Within GGA-PBEsol, Ba3In2O5F2 (I4/mmm) is found to have a lattice parameter a of 4.186 Å and a c-axis length of 22.54 Å. As measured, it has a = 4.18, c = 22.82 Å (joint powder X-ray and neutron refinement).
The Sb_S defect in ordered Sn0.5Ge0.5S0.5Se0.5 (Pmn21) (12.5% Sb doping) was studied in rev-vdW-DF2, where its lattice parameter a equals 3.949 Å, its unit-cell parameter b equals 11.19 Å, its c-axis length equals 4.428 Å, its doped-site bond distance d_avg, averaged over the 3 nearest neighbours equals 2.939 Å and its change in average atomic volume equals 1.655 %.
The Pb_Sc defect (site 1 of 2) in ordered In0.125Ga0.625Sc0.25N (P-42m) (1 in every 4 substituted) was studied in GGA-PBEsol, where its lattice parameter a equals 4.661 Å, its c-axis length equals 9.422 Å, its doped-site bond distance d_avg, averaged over the 4 nearest neighbours equals 2.220 Å and its change in average atomic volume equals 2.106 %.
The N_O defect (site 2 of 2) in lanthanum chromium oxide (LaCrO3) (Pnma) (4.17% N doping) was studied in DFT-LDA (remark: not the ground state), where its lattice parameter a equals 5.405 Å, its unit-cell parameter b equals 7.651 Å, its c-axis length equals 5.428 Å, its doped-site bond distance d_avg, averaged over the 2 nearest neighbours equals 1.848 Å and its change in average atomic volume equals -0.332 %.